First-principles data

Crystal, Space group, Functional, Remark, Result, measured
NaBaFeIrO6, R3, r2SCAN+U, -, largest atom-resolved magnetic moment 3.91 Bohr magnetons; μ0M 0.00 T; magnetic energy difference ΔE = E_other − EFM (lowest-energy other order) -61 meV per magnetic atom, -
EuHI, P4/nmm, r2SCAN+rVV10, -, largest atom-resolved magnetic moment 6.71 Bohr magnetons; μ0M 1.11 T; magnetic energy difference ΔE = E_other − EFM (lowest-energy other order) 1 meV per magnetic atom, -
SrPbCu₂O₄, No. 44, DFT (r2SCAN), -, largest atom-resolved magnetic moment 0.46 Bohr magnetons; μ0M 0.00 T; absolute DOS spin polarization at EF 0.0 %; magnetic energy difference ΔE = E_other − EFM (lowest-energy other order) -37.1 meV per magnetic atom, -
LuFeNi, No. 74, DFT (r2SCAN), -, largest atom-resolved magnetic moment 2.65 Bohr magnetons; μ0M 0.63 T; absolute DOS spin polarization at EF 28 %; magnetic energy difference ΔE = E_other − EFM (lowest-energy other order) 24 meV per magnetic atom, -
SrCuSi₂O₆, No. 2, DFT (r2SCAN), -, largest atom-resolved magnetic moment 0.69 Bohr magnetons; μ0M 0.00 T; magnetic energy difference ΔE = E_other − EFM (lowest-energy other order) -4 meV per magnetic atom, -
LiYbSn, No. 187, DFT (r2SCAN), -, largest atom-resolved magnetic moment 0.26 Bohr magnetons; μ0M 0.01 T; absolute DOS spin polarization at EF 32 %; magnetic energy difference ΔE = E_other − EFM (lowest-energy other order) -8 meV per magnetic atom, -
LaFeO₄, No. 36, r2SCAN+U, the magnetic order is undecided, largest atom-resolved magnetic moment 2.82 Bohr magnetons; μ0M 0.55 T; absolute DOS spin polarization at EF 35 %; magnetic energy difference ΔE = E_other − EFM (lowest-energy other order) 2.8 meV per magnetic atom, -
CuCl4, P21/c, r2SCAN+rVV10, the magnetic order is undecided, largest atom-resolved magnetic moment 0.56 Bohr magnetons; μ0M 0.10 T; magnetic energy difference ΔE = E_other − EFM (lowest-energy other order) 0.2 meV per magnetic atom, -
FeGeF8, Pmn21, r2SCAN+U+rVV10, -, largest atom-resolved magnetic moment 3.19 Bohr magnetons; μ0M 0.00 T; magnetic energy difference ΔE = E_other − EFM (lowest-energy other order) -106 meV per magnetic atom, -
Ce₂Mn₂Zn₁₅, No. 166, DFT (r2SCAN), -, largest atom-resolved magnetic moment 3.91 Bohr magnetons; μ0M 0.00 T; absolute DOS spin polarization at EF 0.0 %, -
VF₃, No. 227, r2SCAN+U+rVV10, -, largest atom-resolved magnetic moment 1.54 Bohr magnetons; μ0M 0.34 T; magnetic energy difference ΔE = E_other − EFM (lowest-energy other order) 8 meV per magnetic atom, -
RbFe₂TaS₄, No. 8, r2SCAN+rVV10, -, largest atom-resolved magnetic moment 2.81 Bohr magnetons; μ0M 0.00 T; magnetic energy difference ΔE = E_other − EFM (lowest-energy other order) -27 meV per magnetic atom, -
Mg₂MnF₆, No. 136, DFT (r2SCAN), the magnetic order is undecided, largest atom-resolved magnetic moment 4.22 Bohr magnetons; μ0M 0.56 T; magnetic energy difference ΔE = E_other − EFM (lowest-energy other order) 0.0 meV per magnetic atom, -
Sr3Mn4Rh2As6, I4/mmm, DFT (r2SCAN), -, largest atom-resolved magnetic moment 3.88 Bohr magnetons; μ0M 0.00 T; absolute DOS spin polarization at EF 0.0 %; magnetic energy difference ΔE = E_other − EFM (lowest-energy other order) -422 meV per magnetic atom, -
zircon-type NdCrO₄, -, r2SCAN+U, 4f moments left out, largest atom-resolved magnetic moment 0.75 Bohr magnetons; μ0M 0.00 T; magnetic energy difference ΔE = E_other − EFM (lowest-energy other order) -10 meV per magnetic atom, "ordered moment = 0.66 μB (for Cr, 2 K, powder neutron diffraction)"
NiAs₂O₆, No. 162, r2SCAN+U, -, largest atom-resolved magnetic moment 1.75 Bohr magnetons; μ0M 0.00 T; magnetic energy difference ΔE = E_other − EFM (lowest-energy other order) -6 meV per magnetic atom, "ordered moment = 2.11 μB (for Ni, neutron powder diffraction)"